At the vdW-DF-cx level, the (0 1 0) facet of Bi2InO4F in C2/m, no. 12 (slab thickness = 5.1 Å) shows a valence band maximum below the vacuum level of 5.37 eV.
At the r2SCAN level, the (0 1 0) facet of Al2PN in Cm, no. 8 (slab thickness = 5.2 Å) shows a valence band maximum below the vacuum level of 5.68 eV.
According to HISS, the (100) surface of Pb2SeTe in Pmn21 (6.8 Å film) has a valence band maximum below the vacuum level of 4.98 eV.
At the r2SCAN level, the (1 1 0) facet of Ge3C2 in Imm2, no. 44 (slab thickness = 8.1 Å) shows a valence band maximum below the vacuum level of 4.79 eV.
According to PBEsol+D3(BJ), the (101) surface of alpha-CuAlBr4 in P-42c (10.0 Å film) has a valence band maximum below the vacuum level of 5.77 eV.
According to HSE06, the (0 0 1) facet of InGaTe3 in P2_1/c, no. 14 (slab thickness = 16.6 Å) has a valence band maximum below the vacuum level of 5.57 eV.
According to HSE06, a neutral vacancy on the Ga sublattice (site 5 of 8) in a sheet of Ga4Te2SeS (32 atoms/cell) (remark: doubtful) has a valence band maximum below the vacuum level of 5.69 eV.
At the PBEsol level, the (010) surface of Cu2SnS3 in Imm2 (5.7 Å film) shows a valence band maximum below the vacuum level of 5.16 eV. When Cu2SnS3 (Cc) is measured, the ionisation energy is 5.18 eV (powder, photoemission yield spectroscopy).
According to PBEsol+D3(BJ), a 2D slab of CdSbO2F in P2_1/m, no. 11 (2-layer stack) has a valence band maximum below the vacuum level of 6.20 eV.
At the r2SCAN+D3(BJ)-ATM level, the (11-20) facet of KNaPH in P3m1, no. 156 (slab thickness = 12.4 Å) shows a valence band maximum below the vacuum level of 2.89 eV.
At the LDA level, the (0 1 0) facet of Sr3As2 in Immm, no. 71 (slab thickness = 6.0 Å) shows a valence band maximum below the vacuum level of 2.51 eV.
At the r2SCAN+D3(BJ)-ATM level, the (100) surface of CuTa2O6 in Imm2 (11.3 Å film) shows a valence band maximum below the vacuum level of 6.95 eV.
According to r2SCAN+SOC, the (0 0 1) facet of InBr2 in Pnna, no. 52 (slab thickness = 15.5 Å) has a valence band maximum below the vacuum level of 6.86 eV.
According to SG4, a 2D slab of Bi2Sb2Ga2Te9 in C2/m, no. 12 (1-layer slab) has a valence band maximum below the vacuum level of 4.77 eV.
At the PBEsol level, the (1 0 0) facet of AuAsTe in C2/m, no. 12 (slab thickness = 5.7 Å) shows a valence band maximum below the vacuum level of 4.70 eV.
According to TM, the (11-20) surface of MgO in P63mc (4.9 Å film) has a valence band maximum below the vacuum level of 5.33 eV. Experimentally, MgO (Fm-3m) has an ionisation energy of 9.1 eV (UPS).
According to LDA, the (1 0 1) facet of tetragonal NaAlH4 (slab thickness = 13.5 Å) has a valence band maximum below the vacuum level of 5.73 eV.
At the HSE12s level, the (1 1 0) facet of In2AlP3 in Cmc2_1, no. 36 (slab thickness = 11.9 Å) shows a valence band maximum below the vacuum level of 5.88 eV.
According to r2SCAN+SOC, the (0 1 0) facet of Cs2PdS2 in Immm, no. 71 (slab thickness = 7.4 Å) has a valence band maximum below the vacuum level of 3.54 eV.
At the r2SCAN level, the (010) surface of Bi5Sb7 in Cm (19.9 Å film) shows a valence band maximum below the vacuum level of 4.55 eV.
According to r2SCAN, the (100) surface of Cd5S3Se2 in Immm (3.9 Å film) has a valence band maximum below the vacuum level of 5.79 eV.
According to r2SCAN, the (100) surface of MgZn2S2Te in Imm2 (4.0 Å film) has a valence band maximum below the vacuum level of 5.59 eV.
According to r2SCAN+D3(BJ), a 2D slab of Pt2SSe3 in Pm, no. 6 (2-layer stack) (remark: doubtful) has a valence band maximum below the vacuum level of 5.64 eV.
According to r2SCAN, a 2D slab of CaTlBr3 has a valence band maximum below the vacuum level of 6.75 eV.
According to PBEsol, the (11-20) surface of LaPdP in P63/mmc (8.5 Å film) has a valence band maximum below the vacuum level of 3.30 eV.
According to LDA, the (11-20) surface of CuH in P63mc (8.5 Å film) has a valence band maximum below the vacuum level of 4.81 eV.
According to LDA, the (1 0 0) facet of Cs2GeCl5Br in I4mm, no. 107 (slab thickness = 7.3 Å) has a valence band maximum below the vacuum level of 6.82 eV.
According to r2SCAN+SOC, the (1 1 0) facet of half-Heusler TiIrAs (slab thickness = 4.2 Å) has a valence band maximum below the vacuum level of 4.02 eV.
At the HISS+SOC level, the (1 0 0) facet of CsLi2Sb in Pmmn, no. 59 (slab thickness = 9.5 Å) shows a valence band maximum below the vacuum level of 3.66 eV.
At the r2SCAN+rVV10+SOC level, the (1 1 0) facet of InGaAsSb in P222_1, no. 17 (slab thickness = 13.0 Å) shows a valence band maximum below the vacuum level of 4.83 eV.
According to r2SCAN+D3(BJ), the (1 0 1) facet of LiLuS2 in I4_1/amd, no. 141 (slab thickness = 9.5 Å) has a valence band maximum below the vacuum level of 6.05 eV.
According to N12-SX, the (10-10) facet of 2H-CuAlO2 in P6_3/mmc, no. 194 (slab thickness = 4.9 Å) has a valence band maximum below the vacuum level of 5.15 eV.